B1WC run on monoclinic ordered PbS0.8Se0.2 [C2/m] finished: calculated band gap = 0.92 eV
r2SCAN meta-GGA run on WS3 [Imma] finished: density of states within about 0.4 eV of the Fermi level = 0.493 states/eV per atom, highest zone-centre vibration of the computed cell = 494.3 cm⁻¹
PBEsol+DMFT run on rhombohedral Ca2RhZn3 [R-3m] finished: largest lasting moment of a d shell in the paramagnet = 0.051 μB, largest instantaneous moment of a d shell = 0.984 μB, mass enhancement of the quasiparticles = 1.027
HSE06 hybrid DFT run on orthorhombic CaAu2 [Imma], lattice fixed to that of CaZn2 finished: density of states within about 0.2 eV of the Fermi level = 0.315 states/eV per atom
PET-OMat-S (machine-learned potential) run on SrIrZn [Imma] finished: shear modulus (Hill average) = 30.87 GPa, Young's modulus (Hill average) = 82.62 GPa, Poisson's ratio (Hill average) = 0.338, longitudinal speed of sound in a polycrystal = 3.640 km/s, transverse speed of sound in a polycrystal = 1.800 km/s, elastic Debye temperature = 221.4 K
r2SCAN meta-GGA run on tetragonal BiCuOTe [P4/nmm] finished: density = 8.826 g/cm³, mean distance to the nearest neighbour = 2.501 Å, lattice constant a = 4.030 Å, lattice constant c = 9.641 Å, mean distance from the Bi site to its 4 nearest neighbours = 2.355 Å [experiment: a = 4.035, c = 9.516 Å (polycrystal, X-ray diffraction)]
DFT (PBEsol) run on tetragonal ZrGaAl2 [I4/mmm] finished: formation energy = -0.52 eV per atom
DFT-LDA run on HfZrNbN3 [P63mc] finished: volume = 11.0 Å³ per atom
r2SCAN meta-GGA run on stannite Cu2CdSnTe4, under uniaxial strain of +0.8% in the [001] direction finished: volume = 30.3 Å³ per atom
MS1 run on MnIn [P6/mmm], +2% uniaxial strain along [11-20] finished: density of states within about 0.2 eV of the Fermi level = 0.550 states/eV per atom, spin polarisation near the Fermi level = -47.95 %, largest spin moment on one atom = 3.779 μB
PET-OMAD-S (machine-learned potential) run on monoclinic Y10PN [P2/m] finished: formation energy = -0.51 eV per atom
r2SCAN meta-GGA run on trigonal MgZn2Se2Te [P3m1] finished: calculated band gap = 1.01 eV
r2SCAN meta-GGA run on cubic RuPdZnGa [F-43m] finished: lattice constant a = 6.020 Å, density = 10.43 g/cm³, mean distance to the nearest neighbour = 2.607 Å
HSE06 hybrid DFT run on tetragonal LuRuIn5 [P4/mmm], lattice fixed to that of LaRuIn5 finished: density of states within about 0.2 eV of the Fermi level = 0.309 states/eV per atom
HSE06 hybrid DFT run on CdCo2P2 [I4/mmm], +0.75% biaxial strain in the (100) plane finished: volume = 13.0 Å³ per atom
MS-PBEl run on orthorhombic PtRh2Zn [Cmmm] (remark: doubtful: it includes the strain energy of another functional's geometry) finished: formation energy = -0.20 eV per atom
HISS run on rhombohedral ordered IrBiTe0.25Se0.75 [R3] finished: elastic constant C13 = 83.16 GPa, elastic constant C33 = 233.0 GPa, elastic constant C44 = 96.64 GPa, Poisson's ratio (Hill average) = 0.237, longitudinal speed of sound in a polycrystal = 4.465 km/s, transverse speed of sound in a polycrystal = 2.622 km/s
HSE06 hybrid DFT run on Hf2ZrVN4 [Pmmm], on the lattice of Hf2ZrTiN4 finished: largest spin moment on one atom = 2.256 μB
DFT (PBEsol) run on tetragonal RbZnP [P4/nmm] finished: volume = 23.5 Å³ per atom
PBEsol+D3 run on CuSiSO2 [Pmc21], at 4 GPa finished: density of states within about 0.2 eV of the Fermi level = 0.439 states/eV per atom
BEEF-vdW run on Ga4NAs2Sb [I-4] finished: formation energy = -0.15 eV per atom
r2SCAN meta-GGA run on Hg2SiSe2S2 [P1] finished: formation energy = -0.42 eV per atom
vdW-DF3-opt2 run on HfAlSe [P4/nmm] finished: volume = 19.1 Å³ per atom
HSE03 run on monoclinic ordered Hf0.5Zr0.5GeO4 [Cm], lattice fixed to that of HfTiGe2O8 finished: calculated band gap = 5.66 eV
DFT-LDA run on tetragonal Rb2ZnBr4 [I4/mmm] finished: lowest optical phonon at the zone centre (negative if imaginary) = 44.71 cm⁻¹
DFT (PBEsol) run on trigonal ordered Hf1.5Zr0.5In [P-3m1] finished: formation energy = -0.19 eV per atom
B1WC run on tetragonal ordered Zr0.5Ti0.5PtSi [P-4m2], under biaxial strain of -2.4% in the (100) plane, other dimensions fixed finished: calculated band gap = 1.88 eV
HSE06 hybrid DFT run on monoclinic Ti2TaMoNb2C6 [C2] finished: volume = 10.5 Å³ per atom
r2SCAN meta-GGA run on Au3Pd [Fmmm] finished: volume = 16.8 Å³ per atom
DFT (PBEsol) run on tetragonal TiCu2 [P4/nmm] finished: resistivity times mean free path, ρλ (in the basal plane) = 11.54 10⁻¹⁶ Ω m², resistivity times mean free path, ρλ (along c) = 15.25 10⁻¹⁶ Ω m², Poisson's ratio (Hill average) = 0.322, longitudinal speed of sound in a polycrystal = 5.573 km/s, transverse speed of sound in a polycrystal = 2.855 km/s, elastic Debye temperature = 404.5 K
DFT (PBEsol) run on TaNb6Zn [Pm-3] (remark: without LO-TO splitting) finished: highest zone-center phonon frequency = 264 cm⁻¹
DFT (PBEsol) run on MgSnSi2Sb4 [I-4] finished: density of states within about 0.2 eV of the Fermi level = 0.252 states/eV per atom